First-principles data

| Crystal | Symmetry | System | Functional | Remark | Result | observed |
|---|---|---|---|---|---|---|
| In₂NP | No. 187 | - | rVV10 | - | lowest optical phonon at the zone centre (negative if imaginary) -185.6 cm⁻¹ | - |
| Ge2Ga2Te5 | P-3m1 | +2% biaxial strain in the (0001) plane | r²SCAN+rVV10 | - | strain normal to the (0001) plane -2.021 % | - |
| WHfSe₂Te₂ | No. 187 | - | rev-vdW-DF2 | - | volume 25.0 Å³/atom | - |
| Ag₂InGaTe₄ | No. 40 | +2% biaxial strain in the (001) plane | PET-OMAD-S (machine-learned potential) | - | volume 32.2 Å³/atom | - |
| MgSc₂NbO₆ | No. 155 | - | PBEsol | - | density 4.312 g/cm³; mean distance to the nearest neighbour 1.941 Å; lattice constant a 5.459 Å; lattice constant c 13.57 Å; mean distance from the Mg site to its 3 nearest neighbours 1.951 Å | - |
| rock-salt VN | - | - | LAK | - | density of states within about 0.2 eV of the Fermi level 0.827 states/eV per atom; mean Fermi velocity 4.296 10⁵ m/s | - |
| fcc Ti | - | - | PBE | - | elastic constant C44 57.76 GPa; Poisson's ratio (Hill average) 0.347; longitudinal speed of sound in a polycrystal 5.854 km/s; transverse speed of sound in a polycrystal 2.833 km/s; elastic Debye temperature 365.9 K | Ti (P63/mmc): Poisson's ratio = 0.32 (commercially pure), longitudinal speed of sound = 6.07 km/s (polycrystal, 295 K), Debye temperature = 420 K (low-temperature value); Ti (phase not stated): transverse speed of sound = 3125 m/s (polycrystal, 293 K, isotropic, unbounded solid) |
| Sr₂NbInO₆ | No. 225 | at 3 GPa | HSE06@PBE | - | computed band gap 5.70 eV | - |
| ZnSnO₃ | No. 161 | - | PW91 | - | computed band gap 1.08 eV | band gap = 3.4 eV |
| CdZn₄Se₅ | No. 119 | +1.2% biaxial strain in the (001) plane | LDA | - | hole mass (harmonic mean over directions) 0.192 m_e; energy relative to the unstrained cell 1.527 meV/atom; mean in-plane stress, positive in tension 0.880 GPa | - |
| HfZr₂NbO₈ | No. 82 | -3% uniaxial strain along [001] | LDA | doubtful | density of states within about 0.4 eV of the Fermi level 0.327 states/eV per atom | - |
| BaHfInSi2 | Cmmm | - | PET-OMAD-S (machine-learned potential) | - | bulk modulus 59 GPa | - |